Q: What does r²SCAN give for alpha-Zr?
A: The atomic volume is 23.5 Å³ per atom.
Measurements on Zr (P63/mmc) find a volume of 23.28 Å³/atom (diffraction).

Task: estimate the r2SCAN+rVV10 result for AsOSbSr4 [I4mm, No. 107].
Answer: atomic volume 28.9 Å³ per atom